Relaxed structures from a DFT study of Au on Zr's site in ZrSiO4 (I41/amd)

They can include metastable forms and reference structures, such as a clean host or a free molecule. Learned potentials proposed many of the starting structures, and made any amorphous part.

A periodic cell (AuO64Si16Zr15, charge +2, net moment 1 μB), relaxed in HSE06 with forces of up to 0.18 eV/Å left:
96
Lattice="6.6226 -6.6226 5.988 6.6226 6.6226 5.988 -6.6226 -6.6226 5.988" pbc="T T T"
O -1.167 -1.692 2.626
O 1.25 -1.657 2.688
Si 0.014 -1.668 3.735
Zr 3.299 1.641 3.757
O 3.374 -2.859 4.156
O 3.347 -0.441 4.177
O -0.031 -2.865 4.835
O -0.037 -0.463 4.824
Si 3.361 -1.661 5.242
Zr -0.013 -4.965 5.253
O 4.511 -4.96 5.636
O 2.08 -4.891 5.644
O 4.545 1.62 5.648
O -4.551 -4.919 5.67
O -2.112 -4.947 5.672
O 2.105 1.633 5.664
O 2.123 -1.668 6.309
O 4.552 -1.638 6.375
Si -3.333 -4.932 6.745
Si 3.302 -4.93 6.717
Zr 0.028 -1.667 6.691
Si 3.331 1.632 6.735
Zr 6.667 4.981 6.765
O 6.505 0.342 7.13
O 6.629 2.78 7.14
O 0.043 -6.17 7.157
O 6.619 -6.118 7.169
O -0.057 -3.729 7.169
O 6.534 -3.679 7.164
Au 6.417 -1.683 7.154
O -3.312 -6.152 7.831
O 3.296 -6.156 7.768
O -3.362 -3.708 7.826
O 3.326 -3.718 7.813
O 3.315 0.417 7.821
O 3.358 2.852 7.801
Zr -3.269 -8.265 8.25
Zr 3.372 -8.275 8.156
Si 0.004 -4.961 8.232
Si 6.587 1.583 8.243
Si 6.608 -4.921 8.261
Zr 3.227 -1.641 8.283
O 1.284 -8.434 8.555
O -1.193 -1.657 8.647
O 1.197 -1.669 8.634
O 7.801 -1.676 8.62
O -1.134 -8.143 8.714
O 5.298 -1.666 8.969
O -1.185 -5.032 9.345
O 1.222 -4.904 9.302
O 5.408 -4.909 9.342
O 7.832 -4.94 9.323
O 5.39 1.604 9.332
O 7.815 1.603 9.3
Si 0.125 -8.46 9.671
Zr 3.321 -4.926 9.705
Si 0.016 -1.658 9.744
Zr 3.284 1.665 9.735
Zr 9.921 1.672 9.729
Si 6.677 -1.667 9.854
O 3.433 -7.015 10.004
O 3.259 -9.465 10.11
O 3.268 -2.852 10.184
O 9.977 -2.868 10.164
O 3.263 -0.427 10.186
O 9.938 -0.448 10.157
O -0.066 -9.663 10.648
O 0.678 -7.196 10.719
O 0.015 -2.877 10.818
O 0.027 -0.469 10.831
O 6.726 -2.888 10.877
O 6.723 -0.437 10.862
Si 3.205 -8.18 11.065
Zr -0.026 -11.607 11.194
Zr 0.023 -4.904 11.207
Si 9.975 -1.654 11.242
Zr 6.613 -4.986 11.256
Si 3.321 -1.64 11.265
O 1.604 -7.836 11.639
O 2.086 -4.971 11.646
O 4.516 -4.986 11.658
O 4.165 -8.255 12.342
O 8.762 -1.655 12.296
O 11.203 -1.65 12.291
O 4.559 -1.645 12.323
O 2.116 -1.651 12.352
Si 3.299 -4.978 12.733
Zr 6.667 -1.661 12.758
O 6.615 -6.232 13.121
O 6.575 -3.786 13.168
O 3.23 -6.208 13.802
O 3.326 -3.759 13.815
Si 6.603 -5.024 14.217
Zr 3.422 -8.264 14.334
O 5.375 -5.1 15.27
O 7.833 -5.041 15.272

A periodic cell (AuO64Si16Zr15, charge +1), relaxed in HSE06:
96
Lattice="6.6226 -6.6226 5.988 6.6226 6.6226 5.988 -6.6226 -6.6226 5.988" pbc="T T T"
O -1.217 -1.66 2.653
O 1.217 -1.66 2.653
Si 0 -1.66 3.721
Zr 3.321 1.649 3.747
O 3.374 -2.874 4.168
O 3.374 -0.445 4.167
O 0 -2.865 4.812
O 0 -0.455 4.812
Si 3.424 -1.659 5.239
Zr 0 -4.946 5.265
O -4.532 -4.969 5.653
O -2.1 -4.958 5.669
O 2.1 -4.958 5.669
O 4.532 -4.969 5.653
O 2.1 1.639 5.669
O 4.532 1.649 5.653
O 2.183 -1.659 6.31
O 4.636 -1.658 6.368
Si -3.324 -4.963 6.739
Si 3.324 -4.963 6.739
Zr 0 -1.658 6.689
Si 3.324 1.644 6.739
Zr 6.623 4.963 6.725
O 0 -3.723 7.136
O 0 -6.157 7.171
O 6.623 -6.096 7.155
O 6.623 -3.657 7.182
Au 6.623 -1.661 7.185
O 6.623 0.337 7.183
O 6.622 2.777 7.155
O -3.321 -6.178 7.821
O 3.321 -6.178 7.821
O -3.336 -3.74 7.811
O 3.336 -3.74 7.811
O 3.337 0.421 7.812
O 3.322 2.859 7.82
Zr -3.296 -8.283 8.23
Zr 3.296 -8.282 8.232
Si 0 -4.932 8.229
Zr 3.22 -1.66 8.243
Si 6.623 -4.929 8.268
Si 6.623 1.61 8.267
O -1.213 -8.282 8.631
O 1.213 -8.282 8.631
O -1.198 -1.66 8.637
O 1.199 -1.66 8.637
O 5.412 -1.661 8.744
O 7.834 -1.662 8.745
O -1.228 -4.889 9.283
O 1.228 -4.889 9.283
O 5.407 -4.932 9.333
O 7.839 -4.933 9.333
O 5.406 1.614 9.332
O 7.839 1.614 9.333
Si 0 -8.282 9.742
Zr 3.303 -4.974 9.735
Si 0 -1.66 9.745
Zr 3.3 1.657 9.736
Zr 9.944 1.656 9.735
Si 6.622 -1.66 9.888
O 3.325 -2.864 10.144
O 9.921 -2.864 10.145
O 3.324 -0.454 10.144
O 9.922 -0.454 10.144
O 3.249 -9.497 10.156
O 3.248 -7.067 10.156
O 0 -9.599 10.642
O 0 -6.964 10.64
O 0 -2.87 10.819
O 0 -0.449 10.818
O 6.622 -2.892 10.87
O 6.623 -0.427 10.868
Zr 0.001 -11.545 11.174
Si 3.198 -8.282 11.226
Zr 0 -5.017 11.173
Si 3.311 -1.659 11.238
Si 9.934 -1.659 11.237
Zr 6.622 -4.996 11.255
O 2.091 -4.973 11.641
O 4.522 -4.984 11.657
O 4.438 -8.282 12.298
O 2.091 -1.659 12.303
O 4.532 -1.658 12.305
O 8.714 -1.659 12.306
O 11.154 -1.659 12.303
O 1.987 -8.281 12.356
Si 3.299 -4.978 12.727
Zr 6.622 -1.66 12.814
O 6.623 -6.219 13.125
O 6.623 -3.784 13.158
O 3.285 -6.202 13.8
O 3.301 -3.764 13.809
Zr 3.404 -8.282 14.232
Si 6.623 -5.008 14.216
O 5.396 -5.052 15.272
O 7.85 -5.052 15.272

A periodic cell (AuO64Si16Zr15, net moment 1 μB), relaxed in HSE06 with forces of up to 0.20 eV/Å left:
96
Lattice="6.6226 -6.6226 5.988 6.6226 6.6226 5.988 -6.6226 -6.6226 5.988" pbc="T T T"
O -1.214 -1.659 2.651
O 1.213 -1.659 2.652
Si -0.001 -1.66 3.726
Zr 3.321 1.654 3.746
O 3.336 -2.872 4.167
O 3.336 -0.447 4.166
O 0 -2.877 4.8
O 0 -0.442 4.8
Zr -0.001 -4.96 5.259
Si 3.357 -1.659 5.25
O -4.528 -4.961 5.657
O -2.097 -4.964 5.666
O 2.098 -4.964 5.665
O 4.528 -4.96 5.656
O 2.097 1.645 5.665
O 4.529 1.641 5.656
O 2.105 -1.659 6.302
O 4.522 -1.659 6.389
Si -3.318 -4.965 6.739
Si 3.318 -4.965 6.738
Zr -0.001 -1.658 6.712
Si 3.318 1.646 6.737
Zr 6.624 4.963 6.73
O 0 -3.735 7.137
O 6.624 -3.647 7.15
Au 6.626 -1.659 7.1
O 0.001 -6.165 7.175
O 6.623 -6.095 7.159
O 6.623 0.328 7.15
O 6.622 2.775 7.16
O -3.321 -6.181 7.818
O 3.321 -6.18 7.818
O 3.314 -3.751 7.817
O -3.315 -3.75 7.817
O 3.314 0.432 7.816
O 3.321 2.862 7.817
Zr -3.298 -8.283 8.23
Zr 3.298 -8.283 8.236
Si 0 -4.939 8.231
Si 6.623 -4.901 8.249
Zr 3.253 -1.659 8.232
Si 6.623 1.583 8.25
O -1.217 -8.282 8.627
O 1.217 -8.282 8.626
O -1.203 -1.66 8.649
O 1.203 -1.66 8.648
O 5.374 -1.66 8.805
O 7.876 -1.66 8.81
O -1.226 -4.9 9.288
O 1.227 -4.9 9.288
O 5.408 -4.91 9.319
O 7.838 -4.91 9.32
O 5.406 1.592 9.319
O 7.839 1.592 9.32
Si 0 -8.282 9.733
Zr 3.302 -4.969 9.738
Si 0 -1.659 9.748
Zr 3.301 1.65 9.735
Zr 9.945 1.651 9.731
Si 6.623 -1.659 9.865
O 3.286 -9.497 10.155
O 3.286 -7.068 10.155
O 3.296 -2.873 10.155
O 9.951 -2.873 10.155
O 3.296 -0.446 10.155
O 9.951 -0.445 10.156
O 0 -9.598 10.633
O 0 -6.965 10.631
O -0.001 -2.873 10.824
O 0 -0.446 10.824
O 6.622 -2.886 10.885
O 6.623 -0.433 10.885
Zr 0.001 -11.538 11.181
Si 3.265 -8.282 11.237
Zr 0.001 -5.026 11.183
Si 3.302 -1.659 11.234
Si 9.944 -1.659 11.234
Zr 6.621 -4.981 11.251
O 2.094 -4.981 11.645
O 4.526 -4.978 11.654
O 4.516 -8.282 12.289
O 2.087 -1.659 12.311
O 4.522 -1.658 12.303
O 8.724 -1.659 12.304
O 11.157 -1.659 12.312
O 2.099 -8.282 12.376
Si 3.305 -4.976 12.726
Zr 6.622 -1.66 12.79
O 6.623 -6.207 13.126
O 6.624 -3.776 13.164
O 3.308 -6.192 13.804
O 3.301 -3.76 13.805
Zr 3.371 -8.281 14.22
Si 6.623 -5.002 14.219
O 5.396 -5.04 15.276
O 7.849 -5.041 15.276

A periodic cell (AuO64Si16Zr15, charge -1), relaxed in HSE06 with forces of up to 0.19 eV/Å left:
96
Lattice="6.6226 -6.6226 5.988 6.6226 6.6226 5.988 -6.6226 -6.6226 5.988" pbc="T T T"
O -1.224 -1.657 2.687
O 1.225 -1.657 2.687
Si 0 -1.657 3.749
Zr 3.319 1.663 3.744
O 3.393 -2.87 4.182
O 3.393 -0.443 4.182
O 0 -2.874 4.819
O 0 -0.439 4.819
Zr -0.001 -4.983 5.238
Si 3.409 -1.656 5.265
O -4.527 -4.968 5.654
O -2.1 -4.959 5.661
O 2.1 -4.959 5.66
O 4.527 -4.968 5.654
O 2.1 1.646 5.66
O 4.528 1.654 5.654
O 2.173 -1.656 6.314
O 4.613 -1.656 6.418
Au 6.624 -1.656 6.612
Si -3.319 -4.962 6.738
Si 3.319 -4.962 6.738
Zr 0 -1.656 6.729
Si 3.32 1.649 6.738
Zr 6.623 4.965 6.75
O 0.001 -3.738 7.13
O 6.623 -3.743 7.052
O 6.623 0.429 7.052
O 0.001 -6.162 7.166
O 6.623 -6.163 7.173
O 6.623 2.849 7.173
O -3.317 -6.181 7.817
O 3.318 -6.18 7.816
O -3.325 -3.752 7.82
O 3.325 -3.752 7.82
O 3.325 0.439 7.819
O 3.318 2.868 7.816
Zr -3.298 -8.28 8.231
Zr 3.298 -8.28 8.233
Si 0 -4.938 8.224
Si 6.623 -4.911 8.209
Si 6.623 1.597 8.21
Zr 3.354 -1.656 8.29
O -1.222 -8.28 8.571
O 1.222 -8.28 8.57
O -1.209 -1.657 8.637
O 1.21 -1.657 8.637
O 5.291 -1.657 8.908
O 7.956 -1.657 8.908
O -1.228 -4.893 9.279
O 1.229 -4.893 9.279
O 5.41 -4.919 9.298
O 7.836 -4.919 9.299
O 5.409 1.606 9.298
O 7.836 1.606 9.298
Si 0.001 -8.279 9.65
Zr 3.304 -4.959 9.734
Si 0 -1.657 9.725
Zr 3.304 1.646 9.732
Zr 9.942 1.646 9.73
Si 6.623 -1.656 9.782
O 3.23 -9.494 10.17
O 3.23 -7.065 10.17
O 3.233 -2.885 10.184
O 10.013 -2.885 10.184
O 3.233 -0.428 10.184
O 10.013 -0.428 10.184
O 0 -9.608 10.545
O 0 -6.95 10.543
O 0 -2.863 10.816
O 0 -0.45 10.816
O 6.623 -2.878 10.873
O 6.623 -0.435 10.874
Zr 0.001 -11.579 11.187
Zr 0.001 -4.98 11.188
Zr 6.622 -4.953 11.229
Si 3.279 -1.657 11.239
Si 9.967 -1.656 11.238
Si 3.214 -8.279 11.252
O 2.095 -4.968 11.643
O 4.523 -4.977 11.649
O 4.449 -8.279 12.301
O 2.081 -1.656 12.335
O 4.506 -1.656 12.291
O 8.74 -1.656 12.292
O 11.164 -1.656 12.336
O 2.011 -8.279 12.405
Si 3.304 -4.973 12.726
Zr 6.622 -1.657 12.712
O 6.623 -6.199 13.119
O 6.623 -3.773 13.154
O 3.298 -6.184 13.807
O 3.305 -3.754 13.804
Si 6.623 -4.997 14.212
Zr 3.269 -8.279 14.276
O 5.394 -5.042 15.267
O 7.852 -5.042 15.267

A periodic cell (AuO64Si16Zr15, charge -2, net moment 1 μB), relaxed in HSE06:
96
Lattice="6.6226 -6.6226 5.988 6.6226 6.6226 5.988 -6.6226 -6.6226 5.988" pbc="T T T"
O -1.225 -1.653 2.676
O 1.225 -1.652 2.676
Si 0 -1.653 3.736
Zr 3.319 1.666 3.736
O 3.332 -2.867 4.157
O 3.332 -0.438 4.157
O 0 -2.878 4.796
O 0 -0.428 4.796
Zr 0 -4.972 5.235
Si 3.314 -1.652 5.247
O -4.52 -4.964 5.645
O 4.521 -4.964 5.645
O 4.521 1.659 5.645
O -2.095 -4.958 5.658
O 2.096 -4.958 5.658
O 2.096 1.653 5.658
O 2.057 -1.653 6.274
O 4.458 -1.653 6.386
Si -3.316 -4.959 6.73
Si 3.316 -4.959 6.73
Zr 0 -1.653 6.728
Au 6.623 -1.652 6.728
Si 3.317 1.654 6.729
Zr 6.623 4.97 6.731
O 6.623 -3.818 7.074
O 0.001 -3.745 7.127
O 6.623 0.513 7.074
O 0 -6.166 7.166
O 6.623 -6.219 7.185
O 6.623 2.914 7.186
O -3.317 -6.18 7.802
O 3.317 -6.179 7.802
O -3.312 -3.755 7.814
O 3.312 -3.755 7.814
O 3.312 0.45 7.814
O 3.317 2.874 7.801
Zr -3.304 -8.275 8.224
Zr 3.304 -8.276 8.224
Si 6.623 -4.962 8.212
Si 0 -4.941 8.226
Zr 3.348 -1.652 8.245
Si 6.623 1.657 8.212
O -1.224 -8.276 8.582
O 1.224 -8.276 8.582
O -1.213 -1.653 8.642
O 1.214 -1.653 8.642
O 5.278 -1.653 8.913
O 7.968 -1.653 8.914
O -1.233 -4.894 9.272
O 1.234 -4.894 9.272
O 5.409 -4.944 9.302
O 7.837 -4.944 9.302
O 5.409 1.639 9.302
O 7.837 1.639 9.302
Si 0 -8.275 9.674
Zr 3.304 -4.956 9.725
Si 0 -1.653 9.724
Zr 3.304 1.651 9.724
Zr 9.942 1.651 9.723
Si 6.623 -1.653 9.773
O 3.292 -9.49 10.145
O 3.291 -7.061 10.145
O 3.242 -2.886 10.175
O 10.004 -2.886 10.175
O 3.242 -0.419 10.175
O 10.004 -0.419 10.175
O 0 -9.62 10.534
O 0 -6.93 10.533
O 0 -2.866 10.805
O 0 -0.439 10.805
O 6.623 -2.877 10.865
O 6.623 -0.429 10.866
Zr 0 -11.551 11.203
Si 3.309 -8.275 11.235
Zr 0.001 -5 11.204
Zr 6.623 -4.956 11.224
Si 3.289 -1.653 11.222
Si 9.957 -1.653 11.222
O 2.102 -4.964 11.633
O 4.527 -4.97 11.646
O 4.566 -8.275 12.262
O 2.092 -1.652 12.32
O 4.514 -1.652 12.281
O 8.732 -1.652 12.281
O 11.154 -1.652 12.32
O 2.165 -8.275 12.373
Si 3.307 -4.969 12.718
Zr 6.623 -1.653 12.718
O 6.623 -6.184 13.116
O 6.623 -3.762 13.154
O 3.311 -6.173 13.802
O 3.306 -3.748 13.789
Zr 3.275 -8.275 14.232
Si 6.623 -4.986 14.214
O 5.389 -5.033 15.26
O 7.857 -5.033 15.26

A periodic cell (AuO64Si16Zr15, charge -3), relaxed in HSE06:
96
Lattice="6.6226 -6.6226 5.988 6.6226 6.6226 5.988 -6.6226 -6.6226 5.988" pbc="T T T"
O -1.232 -1.651 2.685
O 1.232 -1.651 2.685
Si 0 -1.652 3.736
Zr 3.321 1.668 3.736
O 3.3 -2.868 4.14
O 3.302 -0.438 4.141
O 0.001 -2.885 4.787
O 0 -0.421 4.788
Zr 0 -4.966 5.24
Si 3.247 -1.653 5.228
O -4.515 -4.967 5.642
O 4.515 -4.966 5.642
O 4.516 1.66 5.641
O -2.093 -4.957 5.665
O 2.094 -4.957 5.664
O 2.094 1.651 5.664
O 1.98 -1.652 6.236
O 4.349 -1.655 6.37
Si -3.316 -4.959 6.73
Si 3.317 -4.959 6.73
Zr 0 -1.653 6.741
Au 6.624 -1.649 6.728
Si 3.317 1.653 6.729
Zr 6.623 4.971 6.718
O 6.624 -3.926 7.09
O 0.001 -3.753 7.13
O 6.623 0.624 7.089
O 6.623 -6.295 7.223
O 0.001 -6.172 7.171
O 6.623 2.993 7.226
O -3.318 -6.182 7.795
O 3.318 -6.182 7.795
O -3.31 -3.761 7.818
O 3.31 -3.761 7.818
O 3.311 0.454 7.817
O 3.319 2.876 7.794
Zr -3.309 -8.276 8.217
Zr 3.309 -8.276 8.219
Si 6.623 -5.028 8.231
Si 0 -4.947 8.233
Zr 3.365 -1.653 8.217
Si 6.623 1.725 8.232
O -1.226 -8.277 8.586
O 1.227 -8.277 8.586
O -1.22 -1.654 8.648
O 1.22 -1.654 8.648
O 5.255 -1.653 8.944
O 7.992 -1.653 8.945
O 5.408 -4.975 9.319
O 7.838 -4.975 9.319
O -1.241 -4.893 9.266
O 1.241 -4.893 9.266
O 5.407 1.669 9.319
O 7.839 1.669 9.319
Si 0 -8.275 9.686
Zr 3.302 -4.955 9.725
Si 0 -1.652 9.724
Zr 3.303 1.649 9.723
Zr 9.944 1.649 9.722
Si 6.623 -1.653 9.761
O 3.323 -9.492 10.129
O 3.321 -7.06 10.129
O 3.244 -2.894 10.181
O 10.003 -2.894 10.181
O 3.244 -0.412 10.181
O 10.003 -0.412 10.181
O 0 -9.643 10.503
O 0 -6.905 10.498
O 0 -2.872 10.799
O 0 -0.432 10.799
O 6.623 -2.879 10.861
O 6.623 -0.426 10.861
Zr 0 -11.534 11.231
Si 3.376 -8.276 11.216
Zr 0.001 -5.016 11.231
Zr 6.622 -4.961 11.231
Si 3.295 -1.653 11.215
Si 9.95 -1.653 11.215
O 2.107 -4.962 11.63
O 4.53 -4.972 11.653
O 4.643 -8.275 12.224
O 2.1 -1.652 12.315
O 4.52 -1.652 12.277
O 8.726 -1.652 12.277
O 11.145 -1.652 12.316
O 2.274 -8.278 12.358
Si 3.306 -4.969 12.718
Zr 6.623 -1.653 12.717
O 6.623 -6.176 13.12
O 6.623 -3.756 13.158
O 3.312 -6.169 13.805
O 3.304 -3.746 13.783
Zr 3.258 -8.276 14.204
Si 6.623 -4.98 14.221
O 5.382 -5.032 15.254
O 7.864 -5.032 15.254

A periodic cell (AuO64Si16Zr15, charge +2, net moment 1 μB), relaxed in DD-RSH-CAM with forces of up to 0.16 eV/Å left:
96
Lattice="6.6226 -6.6226 5.988 6.6226 6.6226 5.988 -6.6226 -6.6226 5.988" pbc="T T T"
O -1.157 -1.684 2.625
O 1.243 -1.652 2.687
Si 0.015 -1.665 3.735
Zr 3.301 1.639 3.751
O 3.37 -2.852 4.16
O 3.357 -0.448 4.181
O -0.027 -2.855 4.835
O -0.033 -0.472 4.828
Si 3.367 -1.66 5.245
Zr -0.014 -4.961 5.254
O 4.503 -4.951 5.631
O 2.09 -4.897 5.643
O 4.54 1.621 5.646
O -4.54 -4.915 5.672
O -2.118 -4.943 5.673
O 2.118 1.628 5.661
O 2.131 -1.665 6.307
O 4.543 -1.643 6.385
Si -3.331 -4.932 6.747
Si 3.304 -4.927 6.715
Zr 0.052 -1.669 6.693
Si 3.334 1.628 6.734
Zr 6.669 4.988 6.766
O 6.499 0.336 7.145
O 6.63 2.771 7.142
O 0.038 -6.16 7.16
O 6.619 -6.101 7.166
O -0.043 -3.736 7.168
O 6.519 -3.669 7.18
Au 6.397 -1.68 7.171
O -3.311 -6.147 7.83
O 3.306 -6.145 7.764
O -3.356 -3.716 7.829
O 3.322 -3.724 7.813
O 3.318 0.421 7.819
O 3.357 2.842 7.798
Zr 3.373 -8.277 8.151
Si 0.006 -4.959 8.234
Si 6.588 1.58 8.243
Zr -3.272 -8.264 8.253
Si 6.607 -4.913 8.26
Zr 3.206 -1.639 8.284
O 1.282 -8.428 8.547
O -1.187 -1.659 8.645
O 1.19 -1.665 8.64
O 7.778 -1.672 8.627
O -1.124 -8.162 8.707
O 5.292 -1.663 9.001
O -1.174 -5.019 9.348
O 1.214 -4.909 9.307
O 5.414 -4.912 9.342
O 7.823 -4.932 9.321
O 5.398 1.607 9.332
O 7.806 1.6 9.301
Si 0.133 -8.469 9.663
Zr 3.319 -4.929 9.705
Si 0.013 -1.656 9.745
Zr 3.287 1.666 9.735
Zr 9.924 1.673 9.72
Si 6.685 -1.665 9.868
O 3.424 -7.018 9.992
O 3.258 -9.456 10.094
O 9.974 -2.861 10.165
O 3.27 -2.846 10.182
O 9.943 -0.455 10.158
O 3.267 -0.435 10.184
O -0.047 -9.674 10.627
O 0.671 -7.227 10.719
O 0.015 -2.868 10.817
O 0.02 -0.473 10.829
O 6.723 -2.879 10.883
O 6.721 -0.442 10.871
Si 3.184 -8.177 11.047
Zr -0.023 -11.603 11.192
Zr 0.028 -4.888 11.217
Si 9.976 -1.654 11.241
Zr 6.616 -4.988 11.254
Si 3.317 -1.64 11.262
O 1.602 -7.849 11.611
O 2.093 -4.98 11.651
O 4.509 -4.986 11.66
O 4.116 -8.253 12.336
O 8.771 -1.653 12.294
O 11.197 -1.652 12.291
O 4.546 -1.647 12.323
O 2.122 -1.649 12.35
Si 3.299 -4.979 12.735
Zr 6.668 -1.66 12.767
O 6.617 -6.228 13.12
O 6.586 -3.802 13.163
O 3.239 -6.201 13.806
O 3.324 -3.763 13.812
Si 6.607 -5.028 14.217
Zr 3.43 -8.265 14.335
O 5.386 -5.099 15.268
O 7.83 -5.053 15.27

A periodic cell (AuO64Si16Zr15, charge +1), relaxed in DD-RSH-CAM with forces of up to 0.23 eV/Å left:
96
Lattice="6.6226 -6.6226 5.988 6.6226 6.6226 5.988 -6.6226 -6.6226 5.988" pbc="T T T"
O -1.209 -1.659 2.651
O 1.209 -1.659 2.65
Si 0 -1.659 3.72
Zr 3.325 1.646 3.748
O 3.375 -2.866 4.171
O 3.375 -0.453 4.171
O 0 -2.857 4.81
O 0 -0.461 4.811
Si 3.427 -1.659 5.244
Zr 0 -4.941 5.272
O -4.525 -4.963 5.654
O -2.108 -4.959 5.667
O 2.107 -4.959 5.668
O 4.526 -4.963 5.655
O 2.108 1.64 5.669
O 4.526 1.644 5.655
O 2.189 -1.659 6.311
O 4.628 -1.659 6.377
Si -3.323 -4.962 6.738
Si 3.323 -4.963 6.739
Zr 0.001 -1.663 6.688
Si 3.324 1.644 6.739
Zr 6.622 4.963 6.721
O 0 -3.729 7.137
O 6.623 2.757 7.149
O 0 -6.15 7.167
O 6.623 -6.075 7.151
O 6.623 -3.644 7.199
Au 6.624 -1.658 7.208
O 6.623 0.325 7.198
O -3.324 -6.169 7.819
O 3.324 -6.17 7.82
O -3.334 -3.747 7.811
O 3.334 -3.747 7.811
O 3.333 0.428 7.812
O 3.323 2.851 7.821
Zr -3.294 -8.28 8.235
Zr 3.293 -8.281 8.229
Si 0 -4.933 8.226
Zr 3.206 -1.66 8.238
Si 6.623 -4.924 8.269
Si 6.623 1.605 8.267
O -1.205 -8.284 8.626
O 1.205 -8.284 8.627
O -1.19 -1.658 8.639
O 1.191 -1.659 8.639
O 5.43 -1.661 8.741
O 7.815 -1.661 8.741
O -1.218 -4.891 9.283
O 1.217 -4.892 9.283
O 5.413 -4.931 9.332
O 7.831 -4.931 9.332
O 5.416 1.613 9.333
O 7.83 1.613 9.333
Si 0 -8.282 9.738
Zr 3.295 -4.977 9.735
Si 0 -1.659 9.747
Zr 3.3 1.657 9.737
Zr 9.946 1.658 9.74
Si 6.622 -1.66 9.898
O 3.325 -2.858 10.141
O 9.921 -2.857 10.141
O 3.325 -0.461 10.14
O 9.921 -0.462 10.14
O 3.248 -9.487 10.158
O 3.248 -7.077 10.159
O 0 -9.593 10.636
O 0 -6.971 10.634
O 0 -2.864 10.818
O 0 -0.455 10.818
O 6.622 -2.888 10.87
O 6.622 -0.43 10.868
Zr -0.001 -11.538 11.168
Si 3.196 -8.282 11.233
Zr 0 -5.026 11.166
Si 3.31 -1.659 11.232
Si 9.935 -1.659 11.233
Zr 6.625 -4.999 11.255
O 2.098 -4.978 11.642
O 4.515 -4.983 11.656
O 4.434 -8.281 12.3
O 2.1 -1.66 12.301
O 4.52 -1.66 12.303
O 8.724 -1.66 12.302
O 11.146 -1.659 12.3
O 1.994 -8.282 12.365
Si 3.299 -4.98 12.726
Zr 6.624 -1.658 12.817
O 6.623 -6.212 13.124
O 6.622 -3.794 13.155
O 3.29 -6.194 13.8
O 3.3 -3.772 13.808
Zr 3.417 -8.283 14.226
Si 6.623 -5.009 14.216
O 5.404 -5.049 15.271
O 7.842 -5.049 15.272

A periodic cell (AuO64Si16Zr15, net moment 1 μB), relaxed in DD-RSH-CAM with forces of up to 0.17 eV/Å left:
96
Lattice="6.6226 -6.6226 5.988 6.6226 6.6226 5.988 -6.6226 -6.6226 5.988" pbc="T T T"
O -1.205 -1.66 2.646
O 1.204 -1.66 2.646
Si 0 -1.66 3.723
Zr 3.32 1.653 3.746
O 3.328 -2.866 4.164
O 3.328 -0.453 4.165
O -0.001 -2.87 4.796
O -0.001 -0.45 4.796
Si 3.342 -1.659 5.248
Zr 0.001 -4.958 5.263
O -4.52 -4.959 5.656
O -2.103 -4.967 5.665
O 2.104 -4.967 5.666
O 4.521 -4.958 5.656
O 2.104 1.648 5.666
O 4.52 1.639 5.657
O 2.095 -1.659 6.297
O 4.487 -1.659 6.39
Si -3.317 -4.965 6.737
Si 3.317 -4.966 6.737
Zr 0 -1.659 6.708
Si 3.317 1.647 6.738
Zr 6.622 4.964 6.728
O 0 -3.742 7.14
Au 6.626 -1.66 7.117
O 0 -6.156 7.177
O 6.623 -6.076 7.154
O 6.625 -3.65 7.163
O 6.625 0.332 7.162
O 6.623 2.757 7.154
O -3.321 -6.174 7.815
O 3.321 -6.175 7.815
O -3.307 -3.759 7.815
O 3.307 -3.759 7.815
O 3.307 0.44 7.816
O 3.321 2.856 7.816
Zr -3.301 -8.282 8.234
Zr 3.301 -8.281 8.233
Si 0 -4.94 8.232
Zr 3.247 -1.66 8.221
Si 6.623 -4.902 8.254
Si 6.623 1.583 8.254
O -1.21 -8.282 8.626
O 1.209 -8.282 8.627
O -1.196 -1.659 8.65
O 1.197 -1.659 8.65
O 5.384 -1.66 8.81
O 7.866 -1.66 8.816
O -1.218 -4.904 9.29
O 1.218 -4.904 9.29
O 5.414 -4.912 9.321
O 7.832 -4.912 9.322
O 5.414 1.593 9.321
O 7.832 1.593 9.321
Si 0 -8.282 9.731
Zr 3.304 -4.969 9.731
Si 0 -1.66 9.748
Zr 3.302 1.651 9.734
Zr 9.943 1.651 9.736
Si 6.622 -1.66 9.874
O 3.293 -9.488 10.153
O 3.293 -7.076 10.153
O 3.298 -2.866 10.154
O 9.949 -2.866 10.154
O 3.298 -0.453 10.153
O 9.949 -0.453 10.154
O 0 -9.59 10.631
O 0 -6.974 10.631
O 0 -2.863 10.825
O 0 -0.455 10.824
O 6.622 -2.878 10.889
O 6.622 -0.441 10.888
Zr 0 -11.534 11.183
Si 3.279 -8.282 11.236
Zr -0.001 -5.03 11.18
Zr 6.623 -4.984 11.249
Si 3.302 -1.659 11.231
Si 9.944 -1.659 11.232
O 2.103 -4.983 11.643
O 4.519 -4.975 11.653
O 4.525 -8.282 12.287
O 2.094 -1.659 12.306
O 4.512 -1.659 12.304
O 8.733 -1.66 12.303
O 11.151 -1.66 12.307
O 2.132 -8.282 12.379
Si 3.306 -4.976 12.725
Zr 6.623 -1.659 12.796
O 6.623 -6.199 13.128
O 6.623 -3.785 13.164
O 3.315 -6.182 13.804
O 3.301 -3.768 13.804
Zr 3.378 -8.282 14.212
Si 6.623 -5.001 14.22
O 5.405 -5.037 15.278
O 7.84 -5.037 15.279
